Computed values

Task: estimate the non-SCC DFTB (tight binding) result for triclinic silica [P1] (+1% uniaxial strain along [100]).
Answer: strain-induced change in total energy 0.546 meV/atom and σ (uniaxial, tension positive) 1.087 GPa

Task: estimate the HSE06 result for Mg2STe [P1].
Answer: energy relative to the I4̄2d ordering 18.77 meV/atom

Q: What does LDA give for tetragonal AlAuPt₂ [P4/mmm]?
A: The volume per atom is 14.7 Å³ per atom.

Task: estimate the SCAN result for orthorhombic O₄PV [Cmcm] (spins parallel).
Answer: net magnetic moment μ 0.33 μB per atom

Q: What does SevenNet-0+D3(BJ) (machine-learned potential) give for monoclinic C₂₀H₈Se₂ [P2₁/c] (remark: doubtful: it relaxed to a cell whose proportions differ from the given one's by over 8%; without LO-TO splitting)?
A: The ω_max(Γ) is 3215 cm⁻¹.

Task: estimate the PBEsol result for Cr3Sn [Pm-3n].
Answer: near-Fermi-level density of states (DOS, window half-width ≈ 0.2 eV) 0.966 states/eV per atom, VRH shear modulus G 95.83 GPa, E_Hill 250.7 GPa, C11 361.7 GPa, C12 145.9 GPa and C44 88.53 GPa

Q: What does PBEsol give for monoclinic BiNb₂O₁₀Ta [Cm] (at 8 GPa)?
A: The harmonic average of the effective mass of holes over crystal directions is 1.841 m₀.

Q: What does r2SCAN+rVV10 give for rhombohedral BBe₂HO₃ [R3̄c] (+3% biaxial strain in the (0001) plane)?
A: The harmonic average of the effective mass of holes over crystal directions is 1.513 m₀, the strain-induced change in total energy is 20.64 meV/atom and the average in-plane normal stress (+ tensile, − compressive) is 11.57 GPa.

Task: estimate the HSE06 result for K2AgCuTe2 [P-6m2].
Answer: calculated E_gap 1.30 eV

Task: estimate the TPSS result for B19 MoIr [Pmma].
Answer: calculated E_gap 0.00 eV
Measurements on MoIr (Pmma) find a band gap of 0 eV (a metal, no gap).

Q: What does EAM (force field) give for tetragonal Al₂Co₃W [P4/mmm] (remark: doubtful: it relaxed to a cell whose proportions differ from the given one's by over 8%)?
A: The volume per atom is 13.9 Å³ per atom.

Task: estimate the HSE06 result for Hf2O3 [C2/m] (+1.5% uniaxial strain along [010], other dimensions held).
Answer: near-Fermi-level density of states (DOS, window half-width ≈ 0.2 eV) 0.282 states/eV per atom

Task: estimate the HISS result for rhombohedral CaH₄Ti [R3̄m].
Answer: near-Fermi-level density of states (DOS, window half-width ≈ 0.2 eV) 0.154 states/eV per atom, VRH shear modulus G 61.82 GPa, E_Hill 150.3 GPa, C11 160.5 GPa, C12 51.32 GPa and C13 42.70 GPa

Q: What does r2SCAN give for orthorhombic ordered Ga₀.₈Al₀.₂P₀.₄As₀.₆ [Imm2]?
A: The a-axis length is 3.950 Å, the lattice parameter b is 3.951 Å, the length of lattice vector c is 27.86 Å, the mass density is 4.525 g/cm3, the mean nearest-neighbour (NN) spacing is 2.411 Å and the distance from gallium to the closest atom in its first coordination shell is 2.382 Å.

Q: What does HSE06 give for monoclinic CoMoNb [Cm] (I4mm order)?
A: The near-Fermi-level density of states (DOS, window half-width ≈ 0.4 eV) is 0.714 states/eV per atom.

Task: estimate the rev-vdW-DF2 result for orthorhombic arsenic trisulfide [Pnma].
Answer: volume per atom 21.4 Å³ per atom
When As2S3 (P21/c) is measured, the volume is 23.14 Å³/atom (diffraction).

Task: estimate the PBEsol result for orthorhombic In₂SeSn [Pmn2₁].
Answer: formation enthalpy -0.15 eV atom⁻¹

Task: estimate the r2SCAN+SOC result for tetragonal ordered TaW₀.₈Mo₀.₂ [P4/mmm] (+3% uniaxial strain along [110], other dimensions held).
Answer: near-Fermi-level density of states (DOS, window half-width ≈ 0.2 eV) 0.717 states/eV per atom

Q: What does rSCAN give for tetragonal PtW₈ [I4/mmm] (remark: doubtful: it includes the strain energy of another functional's geometry)?
A: The formation enthalpy is 0.11 eV atom⁻¹.

Task: estimate the r2SCAN+D3(BJ) result for orthorhombic manganese disulfide [Fmm2].
Answer: volume per atom 18.3 Å³ per atom
Experiment gives MnS2 (Pa-3) a volume of 18.76 Å³/atom (diffraction).

Task: estimate the LDA result for triclinic selenium monosulfide [P1] (+1% biaxial strain in the (001) plane).
Answer: electron band mass 0.78 m₀

Task: estimate the PET-OMat-S (machine-learned potential) result for rhombohedral Al₄InNP₄ [R3m].
Answer: lowest zone-centre optic mode frequency (negative when imaginary) 48.16 cm⁻¹

Task: estimate the EAM (force field) result for monoclinic Ti₄W [C2/m].
Answer: VRH shear modulus G 50.83 GPa, E_Hill 135.7 GPa, Poisson's ratio (Voigt–Reuss–Hill average) 0.335, speed of sound (longitudinal, polycrystalline) 5.352 km s⁻¹, v_t (polycrystal) 2.669 km s⁻¹ and Debye temperature from elastic constants 343.6 K

Task: estimate the MACE-MPA-0 (machine-learned potential) result for GdSn3 [Pm-3m] (remark: not the ground state).
Answer: speed of sound (longitudinal, polycrystalline) 3.341 km s⁻¹, v_t (polycrystal) 1.601 km s⁻¹ and Debye temperature from elastic constants 180.1 K